First-principles data

PBE0 gives Ca2MnO3 [Immm] a calculated energy gap of 4.98 eV. When GaTe (P63/mmc) is measured, the smallest direct gap is 1.45 eV (film, optical transmission). r2SCAN+D3(BJ) predicts that hexagonal GaTe [P6₃/mmc] has a calculated energy gap of 0.52 eV. HISS gives MnPt3Ni12 [P4/mmm] (on the lattice of MnCo3Ni12) a calculated energy gap of 0.00 eV. HSE06 gives CoGaAl₂ [Cmcm] (under biaxial strain of -3% in the (010) plane) a calculated energy gap of 0.00 eV. LDA predicts that VTa₈ [I4/mmm] has a calculated energy gap of 0.00 eV. HSE06 gives PbCdSeTe [P-4m2] a calculated energy gap of 1.23 eV. In experiments on B2O3 (P3121), the band gap is 9.0 eV (α, hexagonal). PBE0 gives α-B₂O₃ (starting from the P31 structure) a calculated energy gap of 9.19 eV. GW (G0W0@PBE) gives RbCaH₃ [Pm-3m] (under biaxial strain of +0.8% in the (001) plane) a calculated energy gap of 5.84 eV. GW (G0W0@HSE06) predicts that CdSn2ZnO4 [Imm2] has a calculated energy gap of 2.15 eV. HSE12s predicts that CrTa4NbB6 [P2/m] has a calculated energy gap of 0.00 eV. r2SCAN predicts that Cu2HgGeSeTe3 [Cm] (+2.4% biaxial strain in the (001) plane) has a calculated energy gap of 0.00 eV. HSE06 predicts that BaSr₂O₃ [Immm] (Immm-ordered) has a calculated energy gap of 3.91 eV. rMS-RPBEl predicts that TaNb2Mo3 [P2/m] (-0.5% biaxial strain in the (001) plane) has a calculated energy gap of 0.00 eV. HSE06+D3 gives C₆F₁₅P [R-3] (3 GPa) a calculated energy gap of 6.23 eV. Measurements on unstrained Al (Fm-3m) find a band gap of 0 eV (a metal, no gap). HISS gives Al [Fm-3m] (shear strain of +2.25% between the [001] and [110] directions) a calculated energy gap of 0.00 eV. BEEF-vdW gives Ti₃NbC₂N₂ [R3m] (-3% uniaxial strain parallel to [11-20]) a calculated energy gap of 0.00 eV.